Calculated properties

- Ti10Mn8FeNi (I4/mmm): DFT-PBEsol cell volume per atom 12.7 Å^3/atom
- Sc3Pd2Ag (P4/mmm): DFT-PBEsol calculated band-gap energy 0.00 eV
- Hf3Mn2Ag (P4/mmm), under 15 GPa: DFT-PBEsol DOS near E_F (about ±0.2 eV) 0.748 states/eV per atom
- AuSn (R-3m): PET-MAD-S 1.6 (machine-learned potential) (remark: doubtful) ΔE (vs. P4/mmm phase) -109.1 meV per atom
- La4Ag3Au (P4/mmm), under 1 GPa: BEEF-vdW DOS near E_F (about ±0.2 eV) 1.169 states/eV per atom
- C4H5Br3O3 (P-1), at 6 GPa: PBEsol+D3(BJ) CBM effective mass 1.24 m_0
- HfPtO4 (Cmmm), started as P2/m: DFT (LDA) (remark: doubtful: it includes the strain energy of another functional's geometry) ΔE (vs. I41md phase) -25.78 meV per atom
- dipalladium silicide (P-62m), +2% biaxial strain in (10-10), no Poisson relaxation: PET-OMAD-S (machine-learned potential) strain energy 12.66 meV per atom, avg. in-plane stress (+ = tension) 6.987 GPa
- Pd6CoAl2 (Fmmm): DFT-r2SCAN net magnetic moment μ 0.28 Bohr magnetons per atom
- hafnium germanate (I4_1/a), -1.2% isotropic strain within the (110) plane: DFT-HSE06 lowest photon energy hν with α ≥ 10 μm⁻¹ 6.630 eV, reflectivity at 589 nm 10.96 %, index of refraction at 589 nm 1.990, optical extinction coefficient at a wavelength of 589 nm 0.000, index of refraction at 193 nm 2.497, optical extinction coefficient at a wavelength of 193 nm 0.020
- Cu4AgAl5 (P4/mmm), uniaxial strain ∥ [110]: +1.2%: DFT-PBEsol cell volume per atom 13.7 Å^3/atom
- RbKHgSb (F-43m): LAK DOS near E_F (about ±0.2 eV) 0.561 states/eV per atom, average v_F 3.451 10⁵ m/s
- R-diniobium pentoxide, uniaxial strain ∥ [001]: +1.2%: DFT-PBEsol CBM effective mass 0.66 m_0 [measured: Nb2O5 (α): electron mass 4 m_e (oxygen-deficient, n-type, Seebeck effect)]
- C14H10 (P21), at 1 GPa: non-SCC DFTB+LJ (tight binding) calculated direct gap E_g,dir 3.368 eV
- Pd2TeSeO6 (Cm): rVV10 min. Se–1NN distance 1.739 Å, maximum first-shell bond length around selenium 1.877 Å
- VNi5 (Cmmm): DFT-PBEsol DOS near E_F (about ±0.2 eV) 1.081 states/eV per atom
- Sr2Zn2As3 (C2/m), -1.2% isotropic strain within the (001) plane: N12 calculated band-gap energy 0.00 eV
- LiC2O2 (C2/m): DFT-PBEsol lattice constant a 7.142 Å, unit-cell parameter b 9.573 Å, unit-cell edge length c 3.291 Å, theoretical density 1.893 g/cm³, average nearest-neighbour interatomic distance 1.397 Å, β (conventional cell) 101.0 ° [measured: a = 7.107, b = 9.563, c = 3.297 Å (295 K, X-ray powder diffraction, on the paper's own axes)]
- NbSn2Se6 (C2/m), lattice fixed to that of NbSn2S6: HSE06+D3(BJ) calculated band-gap energy 0.00 eV
- dibismuth triselenide (P-42_1c): DFT-HSE06 calculated band-gap energy 1.43 eV [measured: Bi2Se3 (tetradymite type, R-3m): band gap 0.28 eV]
- Co4PtRh3 (R3m), at 5 GPa: DFT-r2SCAN DOS near E_F (about ±0.2 eV) 1.091 states/eV per atom, degree of spin polarisation around E_F -38.38 %, maximum local spin moment 2.099 μ_B
- MoAs2 (Cmc21), +2% biaxial strain in the (001) plane: DFT-HSE06 DOS near E_F (about ±0.2 eV) 0.105 states/eV per atom
- indium metal (Pa-3): PET-OMAD-S (machine-learned potential) cell volume per atom 26.1 Å^3/atom [measured: In (I4/mmm): volume 25.49 Å³/atom (diffraction)]
- carbon ditelluride (P4_2/mnm): DFT (LDA) cell volume per atom 31.1 Å^3/atom
- barium hexafluoroplumbate(IV) (R-3): PET-MAD-S 1.6+D3(BJ) (machine-learned potential) softest optical mode frequency at q = 0 (negative if unstable) 96.01 cm⁻¹
- CrBiTe2 (R-3m): HISS net magnetic moment μ 0.00 Bohr magnetons per atom
- InAl3SbAs3 (P3m1), +1% biaxial strain in the (0001) plane: DFT-HSE06 out-of-plane strain normal to (0001) -0.450 %
- rocksalt titanium(II) oxide: DFT-r2SCAN calculated band-gap energy 0.00 eV
- Cd4S2SeTe (P3m1): PET-MAD-S 1.6 (machine-learned potential) cell volume per atom 28.5 Å^3/atom
- Sc2FeCo3 (R-3m), +1.6% isotropic strain within the (0001) plane: DFT-PBEsol (remark: doubtful) net magnetic moment μ 0.64 Bohr magnetons per atom
- K2NbVS4 (P-6m2): DFT-r2SCAN K_0 76 GPa
- TaWMo4CuIr (Pmm2), +3% biaxial strain in (010), no Poisson relaxation: DFT-HSE06 calculated band-gap energy 0.00 eV